Q: What does optB88-vdW give for a (001)-oriented Ta2Pd surface (Fmmm) (thickness t = 12.8 Å)?
A: The computed band gap is 0.0 eV.

Q: What does PBEsol give for a (11-20)-oriented ZrCuAl surface (P-6m2) (thickness t = 8.4 Å)?
A: The near-Fermi-level density of states (DOS, window half-width ≈ 0.4 eV) is 0.863 states/eV per atom.

Task: estimate the HSE06 result for Al_Sn in Ti2Sn (P6_3/mmc) (1 out of 12) (remark: doubtful).
Answer: substitution energy 0.0 eV

Q: What does HISS give for a (010)-oriented Ag2AuGaF6 surface (C2/m) (thickness t = 8.5 Å)?
A: The EA is 4.0 eV.

Q: What does optB88-vdW give for a sheet of SnO2 (P-3m1) (3 layers)?
A: The energy of cleavage is 0.5 J/m².

Q: What does HSE06 give for Ir_Mg in orthorhombic magnesium silicon nitride (1 out of 8)?
A: The computed largest energy gap near the Fermi level is 2.094 eV, the computed occupied-unoccupied gap is 2.094 eV, the cell spin magnetic moment is 1 Bohr magnetons and the highest spin moment of any atom is 0.510 Bohr magnetons.
When undoped MgSiN2 (wurtzite-type superstructure, orthorhombic, Pna21) is measured, the band gap is 5.6 eV (powder, X-ray absorption and emission spectroscopy).

Q: What does HISS give for the (11-20) surface of IrRhZn4Si2 (P-6m2) (4.0 Å film)?
A: The E_vac − EF is 4.7 eV.

Task: estimate the SCAN+rVV10 result for the (110) surface of V2Sn (I4/mmm) (11.4 Å film) (remark: doubtful: it includes the strain energy of another functional's geometry).
Answer: γ_surf 1.8 J/m²

Q: What does PBEsol give for Hf2Zr2TiN5 (I4mm)?
A: The bulk modulus is 275 GPa.

Q: What does PBEsol give for Y2CuAs2 (P63/mmc)?
A: The near-Fermi-level density of states (DOS, window half-width ≈ 0.4 eV) is 0.311 states/eV per atom.

Q: What does rVV10 give for I substituting for Se (site 1 of 3) in PdGeSe3 (C2/m) (1 in 18)?
A: The substitution energy is 0.3 eV.

Q: What does HSE06 give for Ge_Se^0 (3-fold site) in Cr4GeSe8 (F-43m) (26-atom host supercell, chemical potentials taken from the elemental phases) (remark: doubtful: it includes the strain energy of another functional's geometry)?
A: The E_form is 3.5 eV.

Task: estimate the BEEF-vdW result for Ca3TaO6 (R-3).
Answer: near-Fermi-level density of states (DOS, window half-width ≈ 0.4 eV) 0.987 states/eV per atom

Q: What does HSE06 give for TaRuSi (P21/m)?
A: The near-Fermi-level density of states (DOS, window half-width ≈ 0.4 eV) is 0.448 states/eV per atom.

Task: estimate the PBEsol+SOC result for PtAuGa2 (P-3m1).
Answer: near-Fermi-level density of states (DOS, window half-width ≈ 0.4 eV) 0.385 states/eV per atom

Q: What does optB86b-vdW give for a (100)-oriented IrGeP surface (Pmn2_1) (thickness t = 10.1 Å)?
A: The E_vac − EF is 4.9 eV.